First-principles data

B2O3-I
functional: DD-RSH-CAM
theoretical band gap Eg: 11.37 eV
expt.: band gap = 9.0 eV (α, hexagonal)

Ag8Se (I4/mmm), (301) surface
functional: DFT-r2SCAN
surface formation energy: 0.74 J/m^2

Zr5Si3N (No. 193), (11-22) slab
functional: DFT-r2SCAN
workfunction: 3.52 eV

bunsenite (NiO), (100) slab
functional: the study of adsorption in HSE06 (starting from r2SCAN's structures)
HSE06 adsorption energy of OH: 1.94 eV

V4Al2CN (P-3m1)
functional: DFT-r2SCAN
magnetic moment: 0.00 μB per atom

GaAlTe3 (No. 9)
functional: DFT-r2SCAN
theoretical Eg (direct): 1.39 eV

Fe15Pt40Bi (No. 1)
functional: DFT-r2SCAN
enthalpy of formation: -0.21 eV atom⁻¹

CaIn2O4 (No. 62), (201) slab
functional: DFT-r2SCAN
surface formation energy: 1.36 J/m^2

Y2Rh2In (P4/mbm), (301) surface
functional: DFT-r2SCAN
workfunction: 3.50 eV

Sr2AlO4 (No. 139)
functional: DFT-r2SCAN
K0: 126 GPa

TmBi2O4I (No. 123)
functional: DFT-r2SCAN
mean atomic volume: 18.2 Å3/atom
expt.: volume = 18.01 Å³/atom (diffraction)

La2Ni3Zn (No. 69)
functional: DFT-r2SCAN
calculated density: 7.19 g/cm^3
energy relative to the most stable decomposition products: 49 meV/atom
cohesive energy: 4.16 eV atom⁻¹
density of states at the Fermi level: 0.95 per eV per atom